Computed values

Crystal & Space group & Case & Method & Remark & Result & observed \\
\hline
Bi$_3$Pt$_4$Sc$_4$Sb & P-43m & - & SCAN & doubtful: it includes the strain energy of another functional's geometry & ΔH$_f$ -1.25 eV per atom & - \\
AlGa$_2$P$_2$Sb & I-4m2 & - & r2SCAN meta-GGA & - & lattice parameter along the a axis 4.026 Å; lattice parameter c 16.99 Å; volumetric mass density 4.224 g cm⁻³; mean nearest-neighbor separation 2.432 Å & - \\
SnO$_2$ & C2/m & - & vdW-DF-cx & - & volume 14.2 Å³ per atom & SnO2 (P42/mnm): volume 11.91 Å³/atom (diffraction) \\
YLaO$_3$ & Imma & - & HSE06 hybrid DFT & - & theoretical bandgap energy 5.21 eV & - \\
Ag$_2$Nb$_3$ & I4/mmm & - & HSE06 hybrid DFT & - & second-order elastic constant C$_{33}$ 204.9 GPa; second-order elastic constant C$_{44}$ 58.04 GPa; Poisson's ratio (Hill) 0.327; polycrystalline longitudinal elastic wave velocity v$_l$ 4.936 km s⁻¹; polycrystalline transverse sound velocity 2.502 km s⁻¹; Debye temperature from elastic constants 320.8 K & - \\
Al$_5$Ga$_2$As$_2$Sb$_5$ & R3m & +2.4% strain along [0001], no Poisson relaxation & HSE06 hybrid DFT & - & lowest zone-centre optic mode frequency (negative when imaginary) 31.42 cm^-1 & - \\
WTiZrSi$_6$ & P2 & - & optB88-vdW & - & average DOS within approximately ±0.2 eV of the Fermi level 0.259 states/eV per atom & - \\
AlHg$_2$AgTe$_4$ & I-42m & - & r2SCAN meta-GGA & - & volumetric mass density 6.573 g cm⁻³; mean nearest-neighbor separation 2.711 Å; lattice parameter along the a axis 6.472 Å; lattice parameter c 12.62 Å; mean distance d$_{avg}$ of the 4 nearest atoms from the Al site 2.640 Å & - \\
Al$_3$Ga$_2$InSb$_6$ & Pmm2 & - & DFT (PBEsol) & - & lowest zone-centre optic mode frequency (negative when imaginary) 37.24 cm^-1; average lattice thermal conductivity at room temperature 14.42 W/(m K); mean phonon thermal conductivity κ$_{ph}$ at room temperature, excluding phonon-isotope scattering 14.55 W/(m K) & - \\
Y$_2$LuAlO & P4/mmm & at 15 GPa & PBEsol+SOC & - & average DOS within approximately ±0.2 eV of the Fermi level 0.484 states/eV per atom & - \\
PtIrCaO$_6$ & P312 & - & r²SCAN+rVV10 & - & net magnetization 0.33 μB per atom & - \\
Bi$_2$InSc$_6$S$_3$ & C2/m & - & DFT-LDA & - & average DOS within approximately ±0.4 eV of the Fermi level 0.663 states/eV per atom & - \\
LuCoPO & P4/nmm & - & DFT (PBEsol) & without LO-TO splitting & highest-frequency Γ mode without LO–TO splitting 567 cm^-1 & - \\
B3 AlAs & - & - & MACE-MPA-0+D3(BJ) (machine-learned potential) & - & volume 22.8 Å³ per atom & volume 22.67 Å³/atom (diffraction) \\
SnPtSr & P4/nmm & - & r2SCAN meta-GGA & - & ΔH$_f$ -0.80 eV per atom & - \\
FeB & Cmcm & under +4.5% shear between [100] and [001] & HSE06 hybrid DFT & doubtful: the cells may be in different spin or electronic states, so their differences needn't come from the stated change; without LO-TO splitting & highest-frequency Γ mode without LO–TO splitting 902 cm^-1 & - \\